At the DFT-r2SCAN level, tetragonal Sc2CuN (I4mm, tetragonal) shows a heat of formation of -1.20 eV atom⁻¹. According to r²SCAN+rVV10, K2NiP2 (Cmcm) has a volume of 23.8 Å³ per atom. Experiment gives K2NiP2 (Cmcm) a volume of 24.76 Å³/atom (diffraction).